{"formula": "Ge2 S3 Sn1 Te1", "sg": "No. 8", "xc": "DFT-PBEsol", "formation energy [eV/atom]": -0.24}
{"formula": "Li2BaSe2", "sg": "P-3m1", "xc": "DFT-HSE06", "calculated direct gap Eg,dir [eV]": 3.824}
{"formula": "In1 Sr4 Zn1", "sg": "No. 123", "case": "+2.4% [001] uniaxial strain", "xc": "DFT-PBEsol", "average volume per atom [Å3/atom]": 37.3}
{"formula": "Al2 Ga1 In2 P5", "sg": "No. 160", "case": "pressure: 1 GPa", "xc": "DFT-r2SCAN", "average volume per atom [Å3/atom]": 22.2}
{"formula": "Sr2OTe", "sg": "P4/nmm", "xc": "DFT-HSE06", "calculated E_gap [eV]": 2.84}
{"formula": "Hf1 La1 O6 Sb1", "sg": "No. 149", "xc": "PET-MAD-S 1.6 (machine-learned potential)", "single-crystal elastic constant C44 [GPa]": 56.34, "ν_VRH": 0.317, "vL (polycrystal) [km/s]": 5.503, "vt (polycrystal) [km/s]": 2.847, "θD^el [K]": 390.1}
{"formula": "K4 Na2 P1 Sb1", "sg": "No. 187", "xc": "DFT-r2SCAN", "electron effective mass [m0]": 0.17}
{"formula": "LiTaO2", "sg": "P63/mmc", "xc": "TASK", "hole conductivity effective mass (directional harmonic mean) [m0]": 0.660}
{"formula": "Mo1 Si2 Ta3", "sg": "No. 42", "xc": "DFT-PBEsol", "incompressibility [GPa]": 233}
{"formula": "YTiPdCu", "sg": "F-43m", "xc": "DFT-PBEsol", "formation energy [eV/atom]": -0.27}
{"formula": "As1 Cd4 I2 Sb1", "sg": "No. 82", "xc": "DFT-PBEsol", "remark": "doubtful", "mean electronic dielectric constant ε∞": 8.767, "orientationally averaged refractive index in the long-wavelength limit": 2.961}
{"formula": "Ag1 Au1 In2 Ni1", "sg": "No. 156", "xc": "DFT-r2SCAN", "formation energy [eV/atom]": -0.07}
{"formula": "Ge1 S4 Si3", "sg": "No. 8", "xc": "HSE06+D3(BJ)", "calculated E_gap [eV]": 0.65}
{"formula": "Cd1 K2 S4 Sn1", "sg": "No. 121", "case": "(110) biaxial strain, ε = +1%", "xc": "DFT-r2SCAN", "εs": 8.6}
{"formula": "Au1 C1 Cr1 Hf2", "sg": "No. 123", "case": "pressure: 4 GPa", "xc": "DFT-r2SCAN", "lattice parameter along the a axis [angstrom]": 4.473, "c lattice constant [angstrom]": 3.792, "density [g/cm3]": 13.53, "mean distance to the closest neighbouring atom [angstrom]": 2.239, "average distance from the Hf site to its 2 nearest neighbors [angstrom]": 2.236}
{"formula": "Ba2 Pb1 Se4 Sr1", "sg": "No. 10", "case": "(001) biaxial strain, ε = +2.25%", "xc": "GW (G0W0@HSE06)", "calculated direct gap Eg,dir [eV]": 3.253}
{"formula": "Al8 Si1", "sg": "No. 139", "xc": "PET-MAD-S 1.6 (machine-learned potential)", "remark": "without LO-TO splitting", "highest Γ-point phonon frequency [1/cm]": 299}
{"formula": "Ag3 Bi1 Te4", "sg": "No. 121", "xc": "DFT-PBEsol", "incompressibility [GPa]": 47}
{"formula": "S2 Se1 Te1 Zn4", "sg": "No. 82", "case": "(100) biaxial strain, ε = +2%", "xc": "DFT-r2SCAN", "remark": "without LO-TO splitting", "highest Γ-point phonon frequency [1/cm]": 294}
{"formula": "Ge3 S2 Se4", "sg": "No. 156", "xc": "TPSS", "remark": "doubtful: it includes the strain energy of another functional's geometry", "formation energy [eV/atom]": -0.16}
{"formula": "Al3 Ni2 Sr1", "sg": "No. 191", "xc": "AM05", "electronic density of states near the Fermi level (within about 0.2 eV) [states/eV per atom]": 0.806}
{"formula": "C1 Mo3 N3 Ti1", "sg": "No. 221", "case": "at the lattice parameters of TiNb3CN3", "xc": "DFT-HSE06", "calculated E_gap [eV]": 0.00}
{"formula": "Ag2 Ba1 Se2", "sg": "No. 164", "xc": "DFT-PBEsol", "average volume per atom [Å3/atom]": 25.3}
{"formula": "Be2 S3 Se2 Zn3", "sg": "No. 160", "xc": "PET-OMat-S (machine-learned potential)", "Hill-averaged shear modulus GH [GPa]": 38.18, "Hill Young's modulus EH [GPa]": 96.95, "single-crystal elastic constant C11 [GPa]": 120.4, "single-crystal elastic constant C12 [GPa]": 46.80, "single-crystal elastic constant C13 [GPa]": 36.94, "single-crystal elastic constant C33 [GPa]": 150.3}
{"formula": "Bi1 Fe1 Na1 O6 Ti1", "sg": "No. 146", "xc": "DFT-PBEsol", "remark": "doubtful", "single-crystal elastic constant C44 [GPa]": 80.40, "frequency of the highest optical mode at Γ in the computed cell [1/cm]": 776.8, "ν_VRH": 0.241, "vL (polycrystal) [km/s]": 5.977, "vt (polycrystal) [km/s]": 3.493, "θD^el [K]": 522.0}
{"formula": "Au1 Pt1 Y2", "sg": "No. 38", "xc": "DFT-PBEsol", "electronic density of states near the Fermi level (within about 0.2 eV) [states/eV per atom]": 0.619, "mean Fermi speed [10⁵ m/s]": 4.442, "Hill-averaged shear modulus GH [GPa]": 31.66, "Hill Young's modulus EH [GPa]": 86.13, "orientationally averaged unscreened plasma frequency [eV]": 4.161, "direction-averaged ρλ [10⁻¹⁶ Ω m²]": 15.69}
{"formula": "In1 Pd2 Sn1", "sg": "No. 123", "xc": "DFT-HSE06", "calculated E_gap [eV]": 0.00}
{"formula": "Se6 Sn1 Ta1 Ti1", "sg": "No. 156", "xc": "rVV10", "electronic density of states near the Fermi level (within about 0.2 eV) [states/eV per atom]": 0.385, "Hill-averaged shear modulus GH [GPa]": 21.37, "Hill Young's modulus EH [GPa]": 54.10, "single-crystal elastic constant C11 [GPa]": 109.2, "single-crystal elastic constant C12 [GPa]": 28.88, "single-crystal elastic constant C13 [GPa]": 15.41}
{"formula": "Nb4N3", "sg": "Cmmm", "xc": "DFT-PBEsol", "average volume per atom [Å3/atom]": 11.7}
{"formula": "Mo2PtNi", "sg": "Pmm2", "xc": "DFT-PBEsol", "remark": "without LO-TO splitting", "highest Γ-point phonon frequency [1/cm]": 243}
{"formula": "Au3 Nb1 V2", "sg": "No. 123", "xc": "SCAN", "electronic density of states near the Fermi level (within about 0.2 eV) [states/eV per atom]": 0.919}
{"formula": "Cu3 S4 Sb1", "sg": "No. 215", "expt.": "Cu3 S4 Sb1 (I-42m): highest zone-centre phonon = 340 cm⁻¹ (nanostructure, micro-Raman)", "xc": "DFT-r2SCAN", "remark": "without LO-TO splitting", "highest Γ-point phonon frequency [1/cm]": 304}